First-principles data

intermetallic Al3Nb (I4/mmm), cobalt substitutional on aluminum, Al on 4d in the ideal crystal, tetragonal D0_22 polymorph
functional: RPBE
Co defect site moment along the supercell's total magnetic moment: 1.11 μB

oxygen vacancy near the SiO2/GaN(1-100) interface, d = 4.3 Å from interface 2 into a-SiO2, local coordination 2 × Si
functional: HSE06 hybrid DFT
remark: one site in one model; a metastable level; not converged with the cell's size; this method missed its lab check
E(+2/+1) − E_V, with E_V of GaN: 2.79 eV
(+2/+1) charge transition level below the CBM of GaN: 0.42 eV
E_t − E_v (+2/+1), a-SiO2: 3.93 eV
separation between the amorphous SiO2 conduction-band edge and the +2/+1 trap level, E_C − E_t: 3.55 eV

alpha-quartz SiO2 (P3221), pair made of a fluorine substitutional on oxygen and a magnesium substitutional on silicon, charge -1, C1 symmetry, atom: the defect's F, with 1 Si and 1 Mg as neighbours
functional: RPBE at r²SCAN's lattice
highest single-atom vibrational wavenumber with all other atoms frozen: 646 cm^-1

Al(CH3)3* + RhCl(CO)2* → Al(CH3)3Cl* + Rh(CO)2* on RhAl(110) (Al/Rh termination)
functional: RPBE//rev-vdW-DF2
remark: this method puts whole depositions too far uphill; a pose with a barely broken bond is lower
Δ_rE for separately adsorbed species: -0.18 eV

interface model of monoclinic HfO2(001) on a-SiO2, O atom (bonded to 1 Si at 1.64 Å and 2 Hf at 2.15 to 2.23 Å; 2.2 Å from the defect's centre; 0.1 Å into the amorphous SiO2 from the interface) at an O vacancy with added 2 H (charge 0; 0.3 Å into the amorphous SiO2 from the interface) in a stack
functional: r²SCAN ΔSCF on HSE06 geometries
remark: atoms' shifts narrowly missed their lab check; one small model of the interface; atoms move off their sites
O 1s binding energy shift with respect to the same atom without the defect: -0.04 eV

the reaction Ta(NH2)I2* + H* → Ta(NH2)I* + HI* on N-terminated ε-TaN(10-11)
functional: r²SCAN+rVV10//rev-vdW-DF2
remark: this method puts whole depositions too far uphill
Δ_rE for separately adsorbed species: 2.11 eV

TiAl3 (I4/mmm), Ge on Ti's site
functional: r2SCAN meta-GGA
remark: not checked against measurements
Ge impurity formation energy, referenced to bulk Ge and bulk Ti: 3.11 eV

the reaction SiH3OC(CH3)(CHC(CH3)(O))* → acac* + SiH3* on Co/Si-terminated CoSi2(110), acac: acetylacetonate
functional: optB88-vdW//rev-vdW-DF2
remark: not checked against measurements; a lower, chelated state may have been missed
Δ_rE for separately adsorbed species: -0.63 eV

a free-standing (111) film of 2 cation layers cut from cubic (Fm-3m) ZrO2, bare, held to its symmetry
functional: one-shot HSE06 on r²SCAN+rVV10 orbitals and geometries
remark: not checked against measurements
ΔE_bulk of the parent phase relative to the m-phase (P21/c): 174.4 meV per cation

4H-SiC, interstitial carbon, 4H polytype, charge +1, spin 1/2, about C1 symmetry, nucleus: C with 4 Si at 1.84 to 1.90 Å, 3.68 Å from the atom with the most spin, mean of 2 alike
functional: HSE06 hybrid DFT
A(¹³C) principal value (smallest in magnitude): 14.6 MHz
intermediate-magnitude principal value of the ¹³C hyperfine tensor: 14.7 MHz
¹³C hyperfine tensor eigenvalue with the largest absolute value: 24.9 MHz
core spin-polarisation contribution to the ¹³C Fermi contact term: -3.18 MHz

boron-doped amorphous silica (4 B per 15 Si, Si30B8O72 supercell), reaction Si-O + H2O → Si-OH + H-O of one molecule with one Si-O bond, at the bond site of the lowest-energy saddle point identified
functional: r²SCAN on r²SCAN+rVV10 geometries
remark: barely checked against measurements; the glass is a bond-switching model; probably about 0.2 eV too low, to judge by coupled cluster on molecules
barrier height from the molecule's lowest-energy configuration adjacent to the bond: 0.56 eV

L12 NbZn3 (Pm-3m)
functional: rev-vdW-DF2
volume per atom: 15.0 Å³ per atom
experiment: volume 15.22 Å³/atom (diffraction)